First-principles data

GGA-PBEsol run on AlZnMgCuS4 (I-4) finished: aggregate compressional wave velocity V_P = 5.918 km/s, shear sound speed (polycrystalline) = 2.944 km/s, Debye temperature from elastic constants = 366.0 K
PET-OMAD-S (machine-learned potential) run on V3Mo5 (Im-3m) finished: aggregate compressional wave velocity V_P = 5.952 km/s, shear sound speed (polycrystalline) = 2.791 km/s, Debye temperature from elastic constants = 384.7 K
EAM (force field) run on AlMoTaTi (F-43m) finished: aggregate compressional wave velocity V_P = 4.774 km/s, shear sound speed (polycrystalline) = 2.227 km/s, Debye temperature from elastic constants = 287.5 K
PET-OMAD-S (machine-learned potential) run on MgAgAs-type NiLuSb, 4 GPa finished: aggregate compressional wave velocity V_P = 4.259 km/s, shear sound speed (polycrystalline) = 2.388 km/s, Debye temperature from elastic constants = 295.8 K [experiment: NiLuSb (F-43m) at ambient pressure: longitudinal speed of sound = 4.5 km/s (polycrystal, 295 K, ultrasonic pulse measurement), transverse speed of sound = 2.585 km/s (polycrystal, 295 K, ultrasonic pulse measurement)]
MACE-MPA-0 (machine-learned potential) run on Cr4MnCoSe8 (F-43m) (remark: not the ground state) finished: aggregate compressional wave velocity V_P = 4.188 km/s, shear sound speed (polycrystalline) = 2.049 km/s, Debye temperature from elastic constants = 248.8 K
GGA-PBEsol run on ZnMg2C3N6 (C2/m) finished: aggregate compressional wave velocity V_P = 6.933 km/s, shear sound speed (polycrystalline) = 3.021 km/s, Debye temperature from elastic constants = 460.5 K
r²SCAN run on NiRh2CoLa2 (C2/m) finished: aggregate compressional wave velocity V_P = 4.282 km/s, shear sound speed (polycrystalline) = 1.869 km/s, Debye temperature from elastic constants = 243.1 K
r²SCAN run on Ti4Pt4SnSi3 (P-43m) finished: aggregate compressional wave velocity V_P = 5.406 km/s, shear sound speed (polycrystalline) = 2.823 km/s, Debye temperature from elastic constants = 361.6 K
GGA-PBEsol run on Zn4CdBeS2TeSe3 (P1) finished: aggregate compressional wave velocity V_P = 4.498 km/s, shear sound speed (polycrystalline) = 2.376 km/s, Debye temperature from elastic constants = 282.5 K
GGA-PBEsol run on Ni2AlCo2 (C2/m) finished: aggregate compressional wave velocity V_P = 6.323 km/s, shear sound speed (polycrystalline) = 3.307 km/s, Debye temperature from elastic constants = 497.6 K
PET-OMAD-S (machine-learned potential) run on TaMn (Pm-3m) finished: aggregate compressional wave velocity V_P = 5.107 km/s, shear sound speed (polycrystalline) = 2.656 km/s, Debye temperature from elastic constants = 368.9 K
GGA-PBEsol run on Cu3ZnLa2 (Pmm2) finished: aggregate compressional wave velocity V_P = 3.624 km/s, shear sound speed (polycrystalline) = 1.617 km/s, Debye temperature from elastic constants = 199.0 K